Pb₃SSeTe in P3m1 was studied in HSE06, where its calculated electronic band gap equals 0.85 eV. Within PBEsol, LiCoGa₂ in Fm-3m is found to have a calculated electronic band gap of 0.00 eV. Within PBE, LiAlF₄ in R-3m is found to have a calculated electronic band gap of 6.40 eV. cubic perovskite CaHfO3 in Pm-3m (at 9 GPa) was studied in GW (G0W0@LDA), where its calculated electronic band gap equals 5.90 eV. Within optB88-vdW, Nb5Si3 in P63/mcm is found to have a calculated electronic band gap of 0.00 eV. Experimentally, Nb5Si3 (I4/mcm) has a band gap of 0 eV (metallic, no gap). Within PBE, Rb₅AgTe₃ in P-62m is found to have a calculated electronic band gap of 1.11 eV. Within PBE, Fe₃Co₃Ni₄ in P4mm is found to have a calculated electronic band gap of 0.00 eV. ordered Sn₀.₇₅Ge₀.₂₅O₂ in Immm (+0.5% biaxial strain in the (100) plane) was studied in PBEsol, where its calculated electronic band gap equals 0.85 eV. TaVO₅ in P2/m was studied in HSEsol, where its calculated electronic band gap equals 1.59 eV. BeCd₂ZnSe₄ in Pm (+1.5% biaxial strain in the (100) plane) was studied in PBE0@PBE, where its calculated electronic band gap equals 2.54 eV. K₂MnS₂ in Ibam (+1.6% uniaxial strain along [100]) was studied in PBEsol, where its calculated electronic band gap equals 0.69 eV. Within HSE06@PBE, GaN in P6₃/mmc (at 2 GPa) is found to have a calculated electronic band gap of 2.46 eV. In experiments on GaN (hexagonal) at ambient pressure, the band gap is 3.51 eV (direct, extrapolated to 0 K). InGa₂P₃ in P3m1 was studied in HSE06@PBE, where its calculated electronic band gap equals 1.43 eV. α-Si₃N₄ in P31c (at 1.5 GPa) was studied in PW91, where its calculated electronic band gap equals 4.61 eV. Experiment gives Si3N4 (P31c) at ambient pressure an optical gap of 5.6 eV (powder, diffuse reflectance edge). ordered HgTe₀.₂₅Se₀.₇₅ in P-43m (+3% biaxial strain in the (001) plane, other dimensions held) was studied in PBE, where its calculated electronic band gap equals 0.00 eV. Within r2SCAN, Mg₂PI in P3m1 is found to have a calculated electronic band gap of 1.78 eV. Within HSE06@PBE, 6H-SiC in P63mc (+1.5% biaxial strain in the (0001) plane, other dimensions held) is found to have a calculated electronic band gap of 2.91 eV. Experiment gives unstrained SiC (6H, P63mc) a band gap of 3.0 eV (300 K). TiReS₃Te in P3m1 was studied in r2SCAN+rVV10, where its calculated electronic band gap equals 0.00 eV. ZrAs₂ in Pnma (+6.75% shear strain between [100] and [010]) was studied in PBE, where its calculated electronic band gap equals 0.00 eV. Cd2Nb2O7 in Fd-3m was studied in PBE, where its calculated electronic band gap equals 2.08 eV. Within PW91, NbTi₃O₈ in Pmm2 (-1.2% biaxial strain in the (010) plane) is found to have a calculated electronic band gap of 0.00 eV. ordered PbHf₀.₅Zr₀.₅O₃ in P4/mmm (at 4 GPa) was studied in AM05, where its calculated electronic band gap equals 2.42 eV. ZrAl₅C₆ in C2/m was studied in LDA, where its calculated electronic band gap equals 0.00 eV. CaYAl8 in Cmmm (+1.2% uniaxial strain along [010]) was studied in r2SCAN, where its calculated electronic band gap equals 0.00 eV.